First-principles data

Task: estimate the r2SCAN result for WNi5Al4 in P4/mmm (+1.5% biaxial strain in the (001) plane).
Answer: strain normal to the (001) plane -1.836 %

Q: What does SCAN give for PbPtO4 in I4_1md, #109?
A: The calculated smallest direct gap is 0.811 eV.

Q: What does PET-MAD-S 1.6 (machine-learned potential) give for ordered Ta0.25Nb0.75B in Pm-3m, #221 (under uniaxial strain of -0.8% in the [110] direction)?
A: The energy relative to the unstrained cell is 0.730 meV/atom and the uniaxial stress, positive in tension is -2.441 GPa.

Q: What does MACE-MPA-0 (machine-learned potential) give for ScRhGa in Pnma, #62?
A: The lowest optical phonon at the zone centre (negative if imaginary) is 67.94 cm⁻¹.

Q: What does r2SCAN give for RbVS2O8 in C2/m, #12?
A: The largest spin moment on one atom is 1.860 μB.

Task: estimate the r2SCAN-L result for BeSe2 in Pnnm, #58 (under 6 GPa pressure).
Answer: calculated band gap 0.3 eV

Q: What does r2SCAN+rVV10 give for Nb4WSe10 in R3m (+3% biaxial strain in the (0001) plane, other dimensions held)?
A: The mean distance to the nearest neighbour is 2.612 Å, the shortest distance from W to its first shell of neighbours is 2.585 Å and the longest distance from W to its first shell of neighbours is 2.587 Å.

Task: estimate the r2SCAN result for Mg4In4Al in Cm, #8.
Answer: density of states within about 0.2 eV of the Fermi level 0.404 states/eV per atom

Q: What does LDA give for ZnGeSe in P3m1, #156?
A: The bulk modulus is 69 GPa.

Task: estimate the r2SCAN result for ZrV2CrC4 in R3m, #160.
Answer: formation energy -0.5 eV per atom

Task: estimate the r2SCAN result for Bi2Si2O7 in C2/m (+1% biaxial strain in the (001) plane, other dimensions held).
Answer: hole mass (harmonic mean over directions) 0.920 m_e, energy relative to the unstrained cell 1.964 meV/atom and mean in-plane stress, positive in tension 2.690 GPa

Task: estimate the PBEsol result for A15 V3Pt in Pm-3n (at 6 GPa).
Answer: volume 13 Å³ per atom
As measured, V3Pt (Pm-3n) at ambient pressure has a volume of 13.95 Å³/atom (diffraction).